First-principles data

With r2SCAN+rVV10, we obtain for RbZr8Cl8 (#166) a volume of 26.2 Å³ per atom. With DFT (r2SCAN), we obtain for RhPO4 (#62) a volume of 10.8 Å³ per atom. Calculations on LaGa6 (#139) with DFT (r2SCAN) yield a volume of 19.8 Å³ per atom. With r2SCAN+rVV10, we obtain for BaSc4Nb2Te4 (#123) a volume of 27.4 Å³ per atom. Calculations on Sc2Co3Ga (#194) with DFT (r2SCAN) yield a volume of 14.5 Å³ per atom. As measured, InBO3 (R-3c) has a volume of 10.36 Å³/atom (296 K, diffraction). Calculations on InBO3 (#15) with DFT (r2SCAN) yield a volume of 10.1 Å³ per atom. Calculations on Be2Al5Si2As9 (#5) with hybrid DFT (HSE06) yield a volume of 21.1 Å³ per atom. Calculations on Co2O3 (#141) with r2SCAN+U yield a volume of 9.8 Å³ per atom.